Simulation summary

Formula & Symmetry & Theory & Remark & B$_{0}$ [GPa] & lab value \\
\hline
cubic lead fluoride & Fm$\bar{3}$m & PET-OMAD, Reuss's bound at 300 K, on a structure that the potential relaxed and DFT didn't & - & 64 & bulk modulus 63 GPa (cubic, 296 K, adiabatic) \\
tetragonal silver gallium sulfide & - & vdW-DF-cx & - & 69 & bulk modulus 60 GPa (isothermal, static compression) \\
smithsonite (zinc carbonate) & R$\bar{3}$c & RPBE & - & 98 & bulk modulus 124 GPa (compression equation of state) \\
hcp Y & P63/mmc & vdW-DF-cx & - & 42 & bulk modulus 41 GPa (298 K) \\
hexagonal beryllium aluminum silicate & P6/mcc & MS2 & - & 185 & bulk modulus 170 GPa (beryl, single crystal, isothermal, single-crystal XRD compression) \\
spinel zinc thiochromite & - & r2SCAN+D4 & - & 99 & bulk modulus 96 GPa (300 K, synchrotron powder XRD in a diamond anvil cell with helium) \\
Co3Al2Si3O12 & Ia-3d & r2SCAN+D3 & D3 may have made this false & 193 & - \\
sphene (calcium titanium silicate) & C2/c & optB88-vdW, Reuss's bound, as under hydrostatic pressure & - & 125 & bulk modulus 131.4 GPa (titanite structure, A2/a, isothermal, high-pressure phase, fit to data above 3.6 GPa, K' fixed at 4, high-pressure X-ray diffraction) \\
iron pyrite (FeS$_{2}$) & - & B3LYP & - & 110 & bulk modulus 143 GPa (pyrite, from measured single-crystal elastic constants) \\
sinoite (disilicon dinitride oxide) & - & r2SCAN+D3 & - & 127 & - \\
bixbyite indium oxide & - & vdW-DF-cx & - & 157 & bulk modulus 184 GPa (powder, synchrotron XRD in diamond anvil cell at room temperature) \\
akimotoite (magnesium metasilicate) & R$\bar{3}$ & PBE & - & 188 & bulk modulus 219 GPa (single crystal, high-pressure single-crystal X-ray diffraction) \\